{"formula": "normal spinel MgGa2O4", "xc": "HSE06@PBE", "computed min. direct gap [eV]": 4.725}
{"formula": "rutile TiO2", "sg": "P42/mnm", "case": "+1.2% biaxial strain in the (110) plane", "xc": "HSEsol", "computed min. direct gap [eV]": 3.183, "experiment": "unstrained TiO2 (rutile, P42/mnm): smallest direct gap 3.2 eV"}
{"formula": "NaLiTa2O6", "sg": "No. 146", "case": "+3% uniaxial strain along [1-100]", "xc": "PBEsol", "computed min. direct gap [eV]": 3.190}
{"formula": "cinnabar (HgS)", "xc": "PBEsol+D3(BJ)", "computed min. direct gap [eV]": 0.895, "experiment": "band gap 2.0 eV"}
{"formula": "stishovite (SiO2)", "sg": "P42/mnm", "case": "+3.6% shear strain between [100] and [001]", "xc": "GW (G₀W₀@PBE)", "computed min. direct gap [eV]": 8.490, "experiment": "unstrained SiO2 (P42/mnm): optical gap 8.75 eV (single crystal, 290 K, optical absorption threshold)"}
{"formula": "Sb2STe2", "case": "ultrathin sheet, +0.75% biaxial strain in its plane", "xc": "HSE06@PBE", "computed min. direct gap [eV]": 1.204}
{"formula": "NiPS3", "sg": "No. 12", "case": "+2.25% shear strain between [100] and [010]", "xc": "LDA", "computed min. direct gap [eV]": 0.544, "experiment": "NiPS3 (C2/m): optical gap 1.8 eV (roughly, the onset of absorption above weak d–d peaks, between 10 and 400 K, by spectroscopic ellipsometry, on a single crystal)"}
{"formula": "KYF4", "sg": "No. 166", "case": "+1.5% shear strain between [0001] and [1-100]", "xc": "HSE06@PBE", "computed min. direct gap [eV]": 9.248}
{"formula": "geikielite (MgTiO3)", "case": "at 10 GPa", "xc": "GW (G₀W₀@PBE)", "computed min. direct gap [eV]": 5.855, "experiment": "MgTiO3 (R-3) at ambient pressure: band gap 3.7 eV (298 K)"}
{"formula": "ZrSnPtSe6", "sg": "No. 146", "xc": "HSE06@PBE", "computed min. direct gap [eV]": 1.692}
{"formula": "MgH2", "sg": "No. 62", "xc": "PBE", "computed min. direct gap [eV]": 3.466}
{"formula": "Ga2Al2PAs3", "sg": "No. 115", "case": "+1% biaxial strain in the (001) plane, other dimensions held", "xc": "GW (G₀W₀@PBE)", "computed min. direct gap [eV]": 1.822}